{"compound": "WSnS4", "space_group": "P-3m1", "system": "V_Sn (q = 0), 48-site supercell, all Δμ = 0 relative to the elemental phases", "method": "PET-OMat-S+D3(BJ) (machine-learned potential)", "formation energy [eV]": 3.38}
{"compound": "CaPdGa2Si", "space_group": "C2", "method": "DFT (r2SCAN)", "bulk modulus B0 [GPa]": 89}
{"compound": "FeSi-type RuGe", "system": "Os_Ru, 1 of 16 replaced", "method": "hybrid DFT (HSE06)", "calculated widest DOS gap near the Fermi level EF [eV]": 0.628, "calculated energy gap between occupied and unoccupied states [eV]": 0.628, "experiment": "undoped RuGe (B20 cubic, P213): band gap 0.15 eV (ceramic, electrical resistivity)"}
{"compound": "Mg2Zn3SSe4", "space_group": "R3m", "system": "Bi_Mg (site 2 of 2), 1 of 8 replaced", "method": "hybrid DFT (HSE06)", "calculated widest DOS gap near the Fermi level EF [eV]": 1.722, "calculated energy gap between occupied and unoccupied states [eV]": 0.000, "total spin moment per cell [μB]": 1, "maximum spin magnetic moment on a single atom [μB]": 0.295}
{"compound": "GaAlBP3", "space_group": "P3m1", "method": "DFT (r2SCAN)", "lattice parameter a [Å]": 3.633, "lattice parameter c [Å]": 18.33}
{"compound": "TiPd4", "space_group": "I4/m", "system": "(110) surface, 13.1 Å film", "method": "vdW-DF-cx", "remark": "doubtful: it includes the strain energy of another functional's geometry", "surface energy γ [J/m²]": 2.16}
{"compound": "SnGeSi6", "space_group": "Pmm2", "system": "V_Sn (q = 0), 32-site supercell, all Δμ = 0 relative to the elemental phases", "method": "DFT-LDA", "remark": "doubtful: it includes the strain energy of another functional's geometry", "formation energy [eV]": 2.61}
{"compound": "Ag4TeO4S", "space_group": "P213", "system": "Cu_Ag (3-fold site), 1 of 16 replaced", "method": "DFT (r2SCAN)", "substitution energy E_sub [eV]": 0.37}
{"compound": "Zr3TaW8", "space_group": "P3m1", "method": "hybrid DFT (HSE06)", "volume [Å³ per atom]": 18.1}
{"compound": "MgHgTe2", "space_group": "Pmn21", "method": "AM05", "volume [Å³ per atom]": 34.0}
{"compound": "Pd5Au2Sb", "space_group": "I4/mmm", "method": "DFT (r2SCAN)", "electronic DOS in a window of about ±0.2 eV centered on the Fermi energy [states/eV per atom]": 0.402}
{"compound": "ScZrTaO6", "space_group": "P42nm", "system": "(100) slab, d_slab = 9.6 Å", "method": "hybrid DFT (HSE06)", "calculated energy gap [eV]": 5.21}
{"compound": "Cs2RbOCl", "space_group": "Cmcm", "method": "DFT (r2SCAN)", "lattice parameter a [Å]": 4.295, "cell parameter along the b axis [Å]": 14.84, "lattice parameter c [Å]": 10.60}
{"compound": "Zr2CoGa3", "space_group": "P63/mmc", "system": "(10-10) slab, d_slab = 4.5 Å", "method": "DFT (r2SCAN)", "average nearest-neighbor distance ⟨dNN⟩ [Å]": 2.645, "geometric slab thickness excluding atomic radii [Å]": 3.292, "minimum distance between any two atoms [Å]": 2.513}
{"compound": "Hf2MnFeIr2Al2", "space_group": "P-4m2", "system": "vanadium incorporated on the Mn sublattice, 1 of 4 replaced", "method": "SevenNet-0 (machine-learned potential)", "substitution energy E_sub [eV]": 0.20}
{"compound": "chalcopyrite CdSnSb2", "method": "DFT (r2SCAN)", "E_form [eV/atom]": -0.09}